First-principles data

- Mo2Co (#140), [110] axis strained uniaxially by -2.25%: EAM (force field) V/N 14.2 Å³ per atom
- Fe2P2O7 (#14): r²SCAN V/N 11.0 Å³ per atom [expt.: volume 10.37 Å³/atom (296 K, diffraction)]
- Ti5Pb4 (I4/mmm): PBEsol V/N 20.1 Å³ per atom
- Sc2O3 (#61): r²SCAN V/N 11.5 Å³ per atom [expt.: Sc2O3 (Ia-3): volume 11.89 Å³/atom (296 K, diffraction)]
- NiSeTe (#198), at a pressure of 2.5 GPa: r²SCAN V/N 19.0 Å³ per atom
- C12H24As2Te2 (#2): r2SCAN+D3(BJ) V/N 10.5 Å³ per atom
- Ba3MnSb2O6 (#164), at a pressure of 9 GPa: PET-OMat-S (machine-learned potential) V/N 16.5 Å³ per atom
- Cr4MoN3 (#194): PBEsol (remark: not the ground state; doubtful) V/N 9.8 Å³ per atom